Computed values

Experiment gives FeCr2S4 (Fd-3m) at ambient pressure a volume of 17.83 Å³/atom (diffraction). According to r2SCAN-L, monoclinic iron chromium sulfide (FeCr$_{2}$S$_{4}$) (C2/m) (at 6 GPa) has an atomic volume of 13.1 A^3/atom.
At the DFT-PBEsol level, InAlPSb (P-4m2) shows an atomic volume of 27.0 A^3/atom.